First-principles data

Within HSE, SiGe9 [I-4m2] (+1.6% uniaxial strain along [110]) (remark: without LO-TO splitting) is found to have a highest zone-center phonon frequency of 400 cm-1.

Within GGA-PBEsol, MgCd2Zn [Fm-3m] (remark: without LO-TO splitting) is found to have a highest zone-center phonon frequency of 201 cm-1.

Within r²SCAN, cubic perovskite CsCdCl3 (remark: without LO-TO splitting) is found to have a highest zone-center phonon frequency of 233 cm-1.

NaPt2Te3 [R-3m] was studied in HSE (remark: without LO-TO splitting), where its highest zone-center phonon frequency equals 192 cm-1.

Within GGA-PBEsol, HgZn3S3Se [P3m1] (remark: doubtful: two programs disagree under PBEsol; without LO-TO splitting) is found to have a highest zone-center phonon frequency of 333 cm-1.

CdTa3B8 [P6/mmm] was studied in PET-OMat-S (machine-learned potential) (remark: without LO-TO splitting), where its highest zone-center phonon frequency equals 834 cm-1.

Ti3InB [Pm-3m] was studied in r²SCAN (remark: without LO-TO splitting), where its highest zone-center phonon frequency equals 674 cm-1.

Within HISS, AgCuF6 [R-3] (-1.2% biaxial strain parallel to (11-20)) (remark: without LO-TO splitting) is found to have a highest zone-center phonon frequency of 616 cm-1.

GaB3N3As [R3m] (constrained to the AlB3N3As lattice) was studied in r²SCAN (remark: without LO-TO splitting), where its highest zone-center phonon frequency equals 1171 cm-1.

Pb2CGe [P6_3mc] was studied in DFT-LDA (remark: without LO-TO splitting), where its highest zone-center phonon frequency equals 488 cm-1.

Within PET-MAD-S 1.6 (machine-learned potential), Sn3Si5 [R3m] (remark: without LO-TO splitting) is found to have a highest zone-center phonon frequency of 462 cm-1.

SiC [P3m1] (+3% biaxial strain in the (11-20) plane) was studied in GGA-PBEsol (remark: without LO-TO splitting), where its highest zone-center phonon frequency equals 859 cm-1. As measured, unstrained SiC (3-layer polytype, F-43m) has a highest zone-centre phonon of 795 cm⁻¹ (Raman).

BeHgZn3S3Te2 [Cm] was studied in GGA-PBEsol (remark: without LO-TO splitting), where its highest zone-center phonon frequency equals 480 cm-1.

Within HSE, BaPdLiGa [R3m] (remark: without LO-TO splitting) is found to have a highest zone-center phonon frequency of 359 cm-1.

Within GGA-PBEsol, BN [F-43m] (remark: without LO-TO splitting) is found to have a highest zone-center phonon frequency of 1046 cm-1. Experimentally, it has a highest zone-centre phonon of 1055 cm⁻¹ (zinc blende, UV Raman).

CaMgPH [R-3m] (+2% biaxial strain parallel to (11-20)) was studied in GGA-PBEsol (remark: without LO-TO splitting), where its highest zone-center phonon frequency equals 1108 cm-1.

Zr3AgAl3Si2 [P-62m] was studied in PET-OMat-S (machine-learned potential) (remark: without LO-TO splitting), where its highest zone-center phonon frequency equals 347 cm-1.

Rb3LaF6 [C2/m] was studied in SevenNet-0 (machine-learned potential) (remark: without LO-TO splitting), where its highest zone-center phonon frequency equals 411 cm-1.

SnGe6C [P3m1] (+2.25% strain along the [0001] axis, no transverse cell relaxation) was studied in r²SCAN (remark: without LO-TO splitting), where its highest zone-center phonon frequency equals 570 cm-1.

TiO2-II [Pbcn] (+2.4% uniaxial deformation along [010]) was studied in r²SCAN (remark: without LO-TO splitting), where its highest zone-center phonon frequency equals 818 cm-1. When unstrained TiO2 (rutile, P42/mnm) is measured, the highest zone-centre phonon is 24.78 THz, or 826.6 cm⁻¹ (B2g mode, Raman scattering).

Ba2SrSO6 [Fm-3m] (P = 1.5 GPa) was studied in r²SCAN (remark: without LO-TO splitting), where its highest zone-center phonon frequency equals 756 cm-1.

Within PET-OMat-S (machine-learned potential), Nb5Cr [Cmmm] (remark: without LO-TO splitting) is found to have a highest zone-center phonon frequency of 242 cm-1.

Within r²SCAN, RhNi2Co3 [P4/mmm] (remark: without LO-TO splitting) is found to have a highest zone-center phonon frequency of 264 cm-1.

L12 VRh3 (-2.4% uniaxial deformation along [001]) was studied in HSE (remark: without LO-TO splitting), where its highest zone-center phonon frequency equals 261 cm-1.